Calculated properties

Na2InAlSn4 (P21) | r2SCAN+rVV10 | energy of formation: -0.18 eV per atom
monoclinic Rb4KTlCd2Ga2Se8 (P21, monoclinic) | r2SCAN | energy of formation: -1.09 eV per atom
tetragonal ZnS (P42/mnm, tetragonal) | HSE06 | energy of formation: -0.93 eV per atom [observed: ZnS (F-43m): formation enthalpy = -206.1 kJ/mol, or -1.068 eV/atom]
rhombohedral Ba3SrGa3Al3O12Te (R3c, rhombohedral) | r2SCAN | energy of formation: -2.81 eV per atom